Simulation summary

| formula | space group | case | method | calculated band gap [eV] | measured |
|---|---|---|---|---|---|
| tetragonal PbCl$_2$ | P4$_2$/mnm | constrained to the PbBr$_2$ lattice | LDA | 2.97 | unstrained PbCl2 (orthorhombic, Pnma): band gap 4.88 eV (298 K) |
| tetragonal TaYO$_4$ | P-4m2 | - | HSE06@PBE | 4.36 | TaYO4 (P2/c): band gap 5.1 eV (powder, absorption edge and luminescence excitation) |
| rhombohedral ordered Ge$_{0.3}$Si$_{0.7}$ | R3m | +3% biaxial strain parallel to (0001) | PBE | 0.35 | Ge0.3Si0.7 (alloy, amorphous): optical gap 1.55 eV (film, hydrogenated (a-Si1-xGex:H), glow discharge) |
| rhombohedral AlBiO$_3$ | R-3 | - | PBE | 3.12 | - |
| Si2CGe | R3m | - | GFN1-xTB (tight binding) | 0.00 | - |
| TiNb3Ru4 | Cmmm | -2% uniaxial strain along [100] | PBE | 0.00 | - |
| trigonal AlIn$_2$Sc$_3$N$_6$ | P3m1 | -0.75% biaxial strain parallel to (0001) | PBE | 0.63 | - |
| CdBiS2Cl | Pnma | -2% biaxial strain in the (100) plane | HSE06@PBE | 3.00 | - |
| orthorhombic Hf$_2$PbSrO$_6$ | Pmm2 | - | HSE06@PBE | 4.77 | - |
| rhombohedral GaCuAg | R3m | - | PBEsol | 0.00 | - |
| orthorhombic Pb$_2$SbVO$_6$ | Amm2 | +1.5% biaxial strain parallel to (100) | r2SCAN | 1.74 | - |
| orthorhombic V$_2$Ti$_2$ZrN$_5$ | Immm | +1% biaxial strain parallel to (001) | PBE | 0.00 | - |
| HfNbGe2Si2 | C2 | +1% uniaxial strain along [010] | TPSS | 0.00 | - |
| orthorhombic AlCuRu$_2$ | Pmn2$_1$ | - | PBE | 0.00 | - |
| tetragonal ordered SrHf$_{0.5}$Zr$_{0.5}$O$_3$ | P4/m | - | HSE06@PBE | 5.28 | - |
| rhombohedral AlLuO$_3$ | R3m | -2% biaxial strain parallel to (0001) | PBE0@PBE | 6.37 | - |